Computed values

monoclinic ordered GeSe0.5S0.5 in Pm, No. 6 / r²SCAN+rVV10 / V/N 22 Å³ per atom
tetragonal Cu3SrO3 in I-4m2, No. 119 / DFT (r2SCAN) / V/N 15 Å³ per atom
tetragonal TaSc2FeS6 in I41/amd, No. 141 / r²SCAN+rVV10 / V/N 21 Å³ per atom
orthorhombic TaSi in Cmcm, No. 63 / DFT (r2SCAN) / V/N 15 Å³ per atom
Al3C2N in Cm / DFT (r2SCAN) / V/N 11 Å³ per atom
orthorhombic Fe4CrLu2Ca3C10 in Amm2, No. 38 / DFT (PBEsol) / V/N 12 Å³ per atom
monoclinic Fe3Tl2CsO6 in P21, No. 4 / r²SCAN+rVV10 / V/N 18 Å³ per atom
triclinic HfFe2Se4 in P-1, No. 2 / r²SCAN+rVV10 / V/N 23 Å³ per atom
orthorhombic Ir2O3 in Pmn21, No. 31 / DFT (r2SCAN) / V/N 11 Å³ per atom
MgRu in P4/mmm, no spin / DFT (r2SCAN) / V/N 15 Å³ per atom
monoclinic MoVS4F in C2/m, No. 12 / r²SCAN+rVV10 / V/N 18 Å³ per atom
orthorhombic CuPtFeCrW4 in Pma2, No. 28 / DFT (r2SCAN) / V/N 15 Å³ per atom
monoclinic Al2RuSi in P21/c, No. 14 / DFT (r2SCAN) / V/N 14 Å³ per atom
orthorhombic VCrAgO4 in Pmmn, No. 59 / r²SCAN+U / V/N 13 Å³ per atom
AuCAs in P2/m / r²SCAN+rVV10 / V/N 16 Å³ per atom
NaBaB11C in Imm2 / r²SCAN+rVV10 / V/N 10 Å³ per atom
SrAgBi in Pnma / r²SCAN+rVV10 / V/N 29 Å³ per atom [experimental value: SrAgBi (P63/mmc): volume = 29.10 Å³/atom (diffraction)]
orthorhombic GaRh3NiFe5 in Amm2, No. 38 / DFT (r2SCAN) / V/N 13 Å³ per atom
orthorhombic GaZnSe2 in Cmc21, No. 36 / r²SCAN+rVV10 / V/N 24 Å³ per atom
monoclinic HfMg2As in Pm, No. 6 / r²SCAN+rVV10 / V/N 21 Å³ per atom
hexagonal GaMo3C2 in P63/mmc, No. 194 / DFT (r2SCAN) / V/N 12 Å³ per atom
trigonal Be2MnZrB2 in P-3m1, No. 164 / DFT (r2SCAN) / V/N 10 Å³ per atom
hexagonal RbB4CN3 in P-6m2, No. 187 / r²SCAN+rVV10 / V/N 15 Å³ per atom
cubic Al4Pd3Fe in Im-3m, No. 229 / DFT (r2SCAN) / V/N 14 Å³ per atom
monoclinic Rh3TaSi in P2/m, No. 10 / DFT (r2SCAN) / V/N 14 Å³ per atom
monoclinic CuAgY2O4 in C2/m, No. 12 / DFT (r2SCAN) / V/N 16 Å³ per atom
orthorhombic BeCo4Si8 in Cmmm, No. 65 / DFT (r2SCAN) / V/N 12 Å³ per atom
trigonal Al4Be15O21 in P31m, No. 157 / hybrid DFT (HSE06) / V/N 8 Å³ per atom
tetragonal Pd2IrFe in P4/mmm, No. 123 / DFT (r2SCAN) / V/N 14 Å³ per atom
monoclinic W4SrGe in P21/m, No. 11 / DFT (r2SCAN) / V/N 21 Å³ per atom
cubic MgNa6Si8 in Pa-3, No. 205 / DFT (r2SCAN) / V/N 26 Å³ per atom
tetragonal RhFe2Ta in P4/mmm, No. 123 / DFT (r2SCAN) / V/N 14 Å³ per atom